Simulation summary

Q: What does HSE06 hybrid DFT give for rhombohedral HgMgO₂ (R3̄m)?
A: The computed band gap is 3.2 eV.

Task: estimate the r2SCAN+rVV10 result for NbNi4Cu4InGa6 (P-43m).
Answer: computed band gap 0.0 eV

Q: What does HSE06 hybrid DFT give for Ruddlesden-Popper Ca₃O₇Ti₂?
A: The computed band gap is 4.1 eV.
Experimentally, it has a band gap of 3.94 eV (single crystal, 300 K, optical absorption).

Task: estimate the HSE06 hybrid DFT result for monoclinic Ba₂Cu₂O₄SSe₂ (C2).
Answer: computed band gap 2.5 eV

Task: estimate the r2SCAN meta-GGA result for rhombohedral Ba₃Bi₄O₁₂Pb (R3̄).
Answer: computed band gap 0.3 eV

Q: What does DD-RSH-CAM with spin-orbit coupling give for MgNiIn4Al4F30 (P-1)?
A: The computed band gap is 8.1 eV.

Task: estimate the G0W0 with spin-orbit coupling result for orthorhombic BeCd₂O₃ (Cmc2₁).
Answer: computed band gap 2.4 eV

Task: estimate the HSE06 hybrid DFT result for LuP2O2N3 (Pnma).
Answer: computed band gap 4.9 eV

Task: estimate the HSE06 hybrid DFT result for monoclinic Mo₂SeTe₃ (Pm).
Answer: computed band gap 0.0 eV

Q: What does HSE06 hybrid DFT give for monoclinic Ag₂₃As₇BInS₃₂ (Cm)?
A: The computed band gap is 1.1 eV.

Q: What does HSE06 hybrid DFT give for tetragonal Al₂CsGaGeRu₄ (P4/nmm)?
A: The computed band gap is 0.0 eV.

Task: estimate the HSE06 hybrid DFT result for rhombohedral Ca₂Mo₃O₈ (R3̄m).
Answer: computed band gap 2.2 eV

Task: estimate the r2SCAN meta-GGA result for orthorhombic AlGeMgO₆Y (Ibca).
Answer: computed band gap 4.3 eV

Task: estimate the HSE06+D3 result for orthorhombic AgHgITe (Pmma).
Answer: computed band gap 2.1 eV

Q: What does r2SCAN+rVV10 give for GaAl2As3 (Cc)?
A: The computed band gap is 1.7 eV.

Q: What does HSE06 hybrid DFT give for ZnMoN2 (P63mc)?
A: The computed band gap is 0.8 eV.

Task: estimate the HSE06 hybrid DFT result for monoclinic CsDySe₃Sr (P2₁/c) (remark: 4f levels left out).
Answer: computed band gap 3.0 eV

Task: estimate the r2SCAN meta-GGA result for monoclinic Al₃MoSiV (Pc).
Answer: computed band gap 0.0 eV

Q: What does GGA-PBEsol give for tetragonal GeSbZr (P4/nmm)?
A: The computed band gap is 0.0 eV.

Task: estimate the HSE06 hybrid DFT result for B2TeF6 (P21).
Answer: computed band gap 2.4 eV

Q: What does r2SCAN+U give for MgNiGeO4 (Imma)?
A: The computed band gap is 3.1 eV.

Q: What does HSE06 hybrid DFT give for orthorhombic Ba₃CsIrO₁₃RbTa₃ (Cmcm)?
A: The computed band gap is 1.8 eV.

Q: What does HSE06 hybrid DFT give for monoclinic Ag₁₄Br₁₈ILi₃ (Cm)?
A: The computed band gap is 2.0 eV.

Task: estimate the GW (G₀W₀@r2SCAN) result for orthorhombic B₄BaO₇ (Pmn2₁).
Answer: computed band gap 10.1 eV

Q: What does r2SCAN meta-GGA give for orthorhombic AuGaZr₃ (Pmn2₁)?
A: The computed band gap is 0.0 eV.

Task: estimate the r2SCANh result for triclinic BBi₃Ge₅O₁₈Po (P1).
Answer: computed band gap 4.3 eV

Q: What does HSE06 hybrid DFT give for Gd3O(CO3)3(OH) (P31c)?
A: The computed band gap is 6.3 eV.

Task: estimate the HSE06 hybrid DFT result for trigonal C₁₂GeSi₁₁ (P31m).
Answer: computed band gap 3.1 eV

Q: What does HSE06 hybrid DFT give for PbIr2S4 (Fd-3m)?
A: The computed band gap is 0.8 eV.

Q: What does r2SCAN meta-GGA give for orthorhombic B₃IrTa (Cmcm)?
A: The computed band gap is 0.0 eV.

Q: What does HSE06 hybrid DFT give for Nb2Pt3S8 (Pbam)?
A: The computed band gap is 0.9 eV.

Q: What does HSE06 hybrid DFT give for tetragonal O₄Pb₂Sn (P4₂/mbc)?
A: The computed band gap is 3.3 eV.